First-principles data

- monoclinic In₂Li₂GeSe₆ [Cc, monoclinic]: r²SCAN calculated E_g 1.63 eV; vs measured: optical gap = 2.3 eV (at an unstated temperature)
- Pb2O3 [P21/c], on the r2SCAN structure: QSGW calculated E_g 2.73 eV